| Formula | Symmetry | System | Method | Cell volume per atom [A^3/atom] | experiment |
|---|---|---|---|---|---|
| Sr₅AsP₇ | Cm | - | GGA-PBEsol | 25.4 | - |
| ZnInScMg | Pmmm | - | GGA-PBEsol | 19.5 | - |
| BeLi₂SiTe₄ | I-4 | at a pressure of 6 GPa | r2SCAN+D3(BJ)-ATM | 23.7 | - |
| AlB₂ | P6/mmm | - | GGA-PBEsol | 8.5 | - |
| calcite LuBO₃ | - | - | PET-OMAD-S (machine-learned potential) | 11.6 | volume = 11.31 Å³/atom (diffraction) |
| Ga₂In₂S₃Se | R3m | - | r2SCAN+D3(BJ) | 24.7 | - |
| TiZr₂HfO₈ | I-42m | under biaxial strain of +1% in the (001) plane | SevenNet-l3i5 (machine-learned potential) | 11.5 | - |
| AgYTeSe | Cmm2 | - | r²SCAN | 27.1 | - |
| Zr₃Mg | Pm-3m | - | HSE06 | 22.4 | - |
| NbTaSrBa₃Se₉ | P3m1 | - | HSE06 | 31.4 | - |
| BaCaAg4S4 | C2/m | - | SevenNet-l3i5 (machine-learned potential) | 23.0 | - |
| HgPbSe₂ | P3m1 | - | optB88-vdW | 34.2 | - |